CaFeO3 in R-3c by r2SCAN+U -> largest atomic moment 3.48 μB, magnetisation 0.87 T, size of the spin polarisation at Fermi level 100 %, lead of parallel spins over the best other order 11 meV per magnetic atom [experiment: CaFeO3 (Pnma): ordered moment 3.5 μB (for Fe, the larger of two Fe moments, in a spiral model, at 15 K, by neutron diffraction, on a powder)]